Calculated properties

r2SCAN gives AgO (space group P42/mmc) a resistivity times mean free path, ρλ (in the basal plane) of 22.27 10⁻¹⁶ Ω m² and a resistivity times mean free path, ρλ (along c) of 12.81 10⁻¹⁶ Ω m². r2SCAN gives tetragonal CsCuC2 (space group P4/mmm) a mean electron mass of 0.44 electron masses. PET-OMat-S (machine-learned potential) predicts that rhombohedral ordered Mg0.4Hg0.6S (space group R-3m) has a lowest optical phonon at the zone centre (negative if imaginary) of -118.1 cm⁻¹. SevenNet-0 (machine-learned potential) predicts that monoclinic Sr2CaPt3Si6 (space group C2/m) has a shear modulus (Hill average) of 16.84 GPa, a Young's modulus (Hill average) of 47.65 GPa, a Poisson's ratio (Hill average) of 0.415, a longitudinal speed of sound in a polycrystal of 4.156 km/s, a transverse speed of sound in a polycrystal of 1.585 km/s and an elastic Debye temperature of 197.2 K. N12 predicts that orthorhombic BaPbTi2O6 (space group Pmm2) has a volume of 12.8 Å³ per atom. r2SCAN+D3(BJ) gives orthorhombic TiGeSi2O8 (space group Immm) (-1.6% (001) biaxial strain) a static permittivity of 18.9. PBEsol gives GaSb (space group P42/mnm) (remark: without LO-TO splitting) a top optical phonon of 230 cm⁻¹. Experiment gives GaSb (zinc blende, F-43m) a highest zone-centre phonon of 225.6 cm⁻¹ (Raman scattering). LDA gives LuSnSbO6 (space group P312) (remark: doubtful: it includes the strain energy of another functional's geometry) an energy of formation of -2.46 eV per atom. MACE-MPA-0 (machine-learned potential) gives cubic LiCaCoH6 (space group F-43m) (+2% (110) biaxial strain) a volume of 8.9 Å³ per atom. PBEsol gives LiSmS2 (space group R-3m) a lowest optical phonon at the zone centre (negative if imaginary) of 159.3 cm⁻¹. HSE06 predicts that Cu2ZnSiS4 (space group Pmn21) has a calculated band gap of 2.65 eV. In experiments on Cu2ZnSiS4 (Pmn21), the band gap is 3.25 eV (orthorhombic, wurtzite-derived). PBEsol predicts that orthorhombic TaMo3Ni2 (space group Fmm2) has a volume of 14.1 Å³ per atom. PBEsol gives rhombohedral ordered Cd0.4Zn0.6S0.4Se0.6 (space group R3m) (-1% (11-20) biaxial strain) a calculated band gap of 0.69 eV. r2SCAN predicts that cubic NaYOsH6 (space group F-43m) (remark: without LO-TO splitting) has a top optical phonon of 2004 cm⁻¹. HSE06 predicts that rhombohedral Pb2HgSn2S5 (space group R-3m) has a calculated band gap of 0.64 eV. PBEsol predicts that tetragonal ordered MgSn0.5Ge0.5P2 (space group I-4) has a calculated band gap of 1.48 eV. HSE06 gives Ru3IrNi2 (space group P3m1) an elastic constant C44 of 105.0 GPa, a Poisson's ratio (Hill average) of 0.298, a longitudinal speed of sound in a polycrystal of 6.038 km/s, a transverse speed of sound in a polycrystal of 3.237 km/s and an elastic Debye temperature of 462.4 K. PBEsol+D3(BJ) predicts that cubic ordered Mg0.75Hg0.25S (space group P-43m) (P = 1 GPa) has a calculated smallest direct gap of 1.965 eV. HSE06 gives rhombohedral CdNiC2O6 (space group R-3) (+1% (0001) biaxial strain) a lowest optical phonon at the zone centre (negative if imaginary) of 136.9 cm⁻¹. PBEsol gives orthorhombic BaTeSeS (space group Pmm2) a density of states within about 0.4 eV of the Fermi level of 0.188 states/eV per atom and a highest zone-centre vibration of the computed cell of 225.8 cm⁻¹. evGW0@r2SCAN gives rhombohedral ordered In0.2Ga0.8P0.2As0.8 (space group R3m) (P = 2 GPa) a calculated band gap of 1.31 eV. PBEsol predicts that monoclinic Ca2HgO2Cl2 (space group C2/m) has an energy of formation of -2.13 eV per atom. PBEsol gives monoclinic Ir4Cd4AlB (space group C2/m) an elastic Debye temperature of 278.0 K. r2SCAN+rVV10+SOC gives Zr4ZnInN2 (space group P-6m2) (on the lattice of Ti4ZnInN2) a density of states within about 0.2 eV of the Fermi level of 0.355 states/eV per atom. PBEsol gives rhombohedral CsInBr2 (space group R-3m) (+2.25% (0001) biaxial strain) a lowest optical phonon at the zone centre (negative if imaginary) of 29.43 cm⁻¹, a mean electronic relative permittivity of 3.786, a long-wavelength refractive index (mean over directions) of 1.946 and a birefringence (extraordinary less ordinary index) of -0.127. vdW-DF3-opt1 gives monoclinic Au2SiS3 (space group Cc) (same cell size and shape as Au2GeS3) a calculated smallest direct gap of 0.956 eV. r2SCAN predicts that In2Sc2Zr (space group I4/mmm) has a density of states within about 0.2 eV of the Fermi level of 1.020 states/eV per atom, a Drude plasma energy (mean over directions) of 3.794 eV, a Drude plasma energy (in the basal plane) of 4.420 eV, a Drude plasma energy (along c) of 2.028 eV, a resistivity times mean free path, ρλ (mean over directions) of 13.81 10⁻¹⁶ Ω m² and a resistivity times mean free path, ρλ (in the basal plane) of 10.30 10⁻¹⁶ Ω m². TASK gives tetragonal BaO2 (space group I4/mmm) (+0.75% uniaxial strain along [110]) a calculated band gap of 3.73 eV. HSE06 gives rhombohedral Al4BAs5 (space group R3m) a calculated band gap of 1.07 eV. LDA gives orthorhombic ordered Cs2ZnSn0.5Si0.5 (space group Amm2) a highest zone-centre vibration of the computed cell of 346.3 cm⁻¹. PBEsol predicts that tetragonal Hf2Ge (space group I4/mcm) (remark: without LO-TO splitting) has a top optical phonon of 259 cm⁻¹. BLYP gives orthorhombic MgAl2Se4 (space group Cccm) (remark: doubtful) a hole mass (harmonic mean over directions) of 0.944 m_e.